Simulation summary

Within r2SCAN+D3(BJ), a nanosheet of BiSb₃Se₆ (Cm, #8) (layer number N = 1) is found to have an electron affinity of 4.84 eV.

Sr₂Ge(010) surface (Pnma, #62) (7.7 Å slab) was studied in DFT (PBEsol), where its mean distance to the nearest neighbour equals 3.044 Å, its distance between the film's outermost nuclei equals 6.366 Å and its shortest distance between two atoms equals 2.992 Å.

Within HSE06 hybrid DFT, the (100) surface of ThOS (P4/nmm) (5.9 Å film) is found to have an ionization potential of 5.87 eV.

CdZnSSe (Pmm2, #25) (+0.75% (100) epitaxial strain, {100} in tetragonal indexing) was studied in DFT (PBEsol), where its theoretical widest gap near the Fermi level equals 0.818 eV and its theoretical gap between filled and empty levels equals 0.818 eV. In experiments on Cd0.5Zn0.5S0.5Se0.5 (wurtzite, P63mc), the band gap is 2.45 eV (film, 300 K, optical transmission).

A Ge_Sn center in cubic SnTe (site fraction 1/16) was studied in rSCAN (remark: doubtful: the k-points may have missed a band edge, or a crossing of bands), where its theoretical gap between filled and empty levels equals 0.123 eV.

Within PW91, In₂GaAl₂As₅ (Cm, #8) is found to have a theoretical band gap of 0.70 eV.

A B_C center in a sheet of C (site fraction 1/32) was studied in PBE+D3 (remark: doubtful: the moment doesn't fit the electron count, so bands are partly filled on this k-mesh), where its net spin moment of the cell equals 0.555 μB and its largest spin moment on one atom equals 0.087 μB.

PtPdGeSi(001) surface (P2₁/m, #11) (6.1 Å slab) was studied in r2SCAN meta-GGA (remark: doubtful: it includes the strain energy of another functional's geometry), where its surface energy equals 1.10 J/m².

Within DFT-LDA, a neutral As vacancy in GaAs (I-4m2) (under +1% of biaxial strain in the (001) plane, 32-atom cell, As-rich) (remark: doubtful: it includes the strain energy of another functional's geometry) is found to have a formation energy of 3.66 eV.

TiMo₂(010) surface (Fmmm, #69) (6.9 Å slab) was studied in DFT-LDA (remark: doubtful: it includes the strain energy of another functional's geometry), where its surface energy equals 2.96 J/m².

Ga substituting for Sn (site 2 of 2) in SnC (P63mc) (1 in 16) was studied in PBE+D3(BJ) (remark: doubtful: it includes the strain energy of another functional's geometry), where its substitution energy equals 0.35 eV.

Within r2SCAN meta-GGA, a neutral V_S center in TiS (P-6m2, #187) (36-atom simulation cell) (remark: doubtful: the average over energy may be far from the value at the Fermi level itself, and can even change the other way) is found to have a density of states within about 0.4 eV of the Fermi level of 0.350 states/eV per atom.

Within DFT (PBE), a film with its surfaces parallel to the (0001) planes of Rh₂S₃ (around 8 angstroms thick, outermost rhodium swapped out for aluminum) is found to have a mean distance to the nearest neighbour of 2.331 Å, a height between the outermost atoms of 5.370 Å and a distance from a replaced site to the nearest atom of the rest of the film of 2.295 Å.

Within PBE+D3(BJ), ordered Sn₀.₅Si₀.₅C(10-10) surface (P6₃mc, #186) (14.5 Å slab) is found to have a work function of 4.99 eV.

Within DFT (PBE), a Ge_In center in InGaPAs (R3m, #160) (site fraction 1/7) is found to have a lattice constant a of 4.130 Å, a lattice constant c of 20.27 Å, a mean distance from the doped site to its 4 nearest neighbours of 2.465 Å and a change in volume per atom of -0.586 %.

A nanosheet of ZnWO₄ (C2/c, #15) (layer number N = 1) was studied in rVV10, where its theoretical band gap equals 3.42 eV.

ordered Zn₀.₅Cd₀.₅O(110) surface (P4/mmm, #123) (4.5 Å slab) was studied in DFT (PBEsol), where its surface energy equals 0.57 J/m².

A film with its surfaces parallel to the (010) planes of TiSi (around 12 angstroms thick, outermost titanium swapped out for vanadium) was studied in PW91, where its density of states within about 0.2 eV of the Fermi level equals 0.804 states/eV per atom.

CuAu₃(111) surface (Pm-3m, #221) (9.2 Å slab) was studied in DFT (PBEsol), where its work function equals 5.11 eV.

Within PW91, Mg2Ag5 (Immm) is found to have a density of states within about 0.4 eV of the Fermi level of 0.279 states/eV per atom.

ordered Ba₀.₅Sr₀.₅ (Pm-3m, #221) was studied in DFT (PBE), where its transverse speed of sound in a polycrystal equals 1.313 km/s and its elastic Debye temperature equals 111.8 K.

Within DFT-LDA, a nanosheet of ε-MoO₃ (2 ML) is found to have an ionization potential of 8.73 eV. Experiment gives MoO3 (Pnma) an ionisation energy of 9.5 eV.

Within LAK, a nanosheet of MoAsF (R3m, #160) (2 ML) (remark: doubtful) is found to have an electron affinity of 4.73 eV.

A neutral V_Sb center (site 2 of 4) in a sheet of Ge₂Sb₄Se₃Te₅ (28-atom simulation cell) was studied in DFT-LDA (remark: doubtful), where its work function equals 5.79 eV.

Within r2SCAN meta-GGA, Co₂PtSi₆(10-10) surface (P-3m1, #164) (6.6 Å slab) is found to have a density of states within about 0.2 eV of the Fermi level of 0.464 states/eV per atom.

Within DFT (PBE), MnBi₂Se₂Te₂ (R-3m, #166) (remark: doubtful: it includes the strain energy of another functional's geometry) is found to have a formation energy of -0.24 eV per atom.

Au₄N₃Cl₃ (C2, #5) was studied in PBE+D3(BJ) (remark: doubtful: it includes the strain energy of another functional's geometry), where its formation energy equals 0.78 eV per atom.

Within AM05, Y2AlPbSi2 (P-1) is found to have a density of states within about 0.4 eV of the Fermi level of 0.434 states/eV per atom.

Within HSE06 hybrid DFT, P substituting for Te (site 1 of 3) in WMoSeTe3 (P3m1) (1 in 12) (remark: doubtful) is found to have a net spin moment of the cell of 0.500 μB and a largest spin moment on one atom of 0.039 μB.

Hf₃C₂N (Immm, #71) was studied in DFT (PBEsol), where its density of states within about 0.4 eV of the Fermi level equals 0.187 states/eV per atom.

CuCrTe₂ (P-4m2, #115) was studied in rev-vdW-DF2, where its lowest optical phonon at the zone centre (negative if imaginary) equals 71.45 cm⁻¹.

A nanosheet of ordered W₀.₅Mo₀.₅S₂ (C2/m, #12) (layer number N = 1) was studied in vdW-DF-cx, where its ionization potential equals 5.99 eV.